Calculated properties

* TaSi3C4 (space group No. 156), ε_[11-20] = +1.5%, uniaxial: PBE mean atomic volume 11.5 Å3/atom
* Cd3SeTe2 (space group No. 21), under biaxial strain of -3% in the (100) plane: r2SCAN mean atomic volume 28.7 Å3/atom
* Sn3Sb2 (space group Pn-3m), -1% biaxial strain in the (001) plane: PBE mean atomic volume 37.6 Å3/atom
* La2Pd4Ga3Al3 (space group No. 191), under biaxial strain of +2% in the (10-10) plane: PET-OMat-S (machine-learned potential) mean atomic volume 19.2 Å3/atom
* tetragonal PbTiO3, ε_[001] = -1.6%, uniaxial: PBE mean atomic volume 13.9 Å3/atom [lab value: unstrained PbTiO3 (P4mm): volume = 12.67 Å³/atom (158 K, diffraction)]
* PtInAl (space group No. 216): PBE mean atomic volume 20.1 Å3/atom
* Pb8SSe7 (space group No. 38), ε_[100] = -1%, uniaxial: rev-vdW-DF2 mean atomic volume 28.8 Å3/atom
* rutile HfO2, under biaxial strain of -2% in the (001) plane: PET-MAD-S 1.6+D3(BJ) (machine-learned potential) mean atomic volume 12.1 Å3/atom [lab value: unstrained HfO2 (P21/c): volume = 11.53 Å³/atom (diffraction)]
* Ti5TaO10 (space group No. 38): r2SCAN mean atomic volume 11.7 Å3/atom
* C15 MgZn2 (space group Fd-3m): PBE mean atomic volume 16.2 Å3/atom [lab value: MgZn2 (P63/mmc): volume = 16.23 Å³/atom (diffraction)]
* Ni2SnBi (space group P-6m2), at 8 GPa: r2SCAN mean atomic volume 17.0 Å3/atom
* Ga3AsSb2 (space group I-4m2): LDA mean atomic volume 25.8 Å3/atom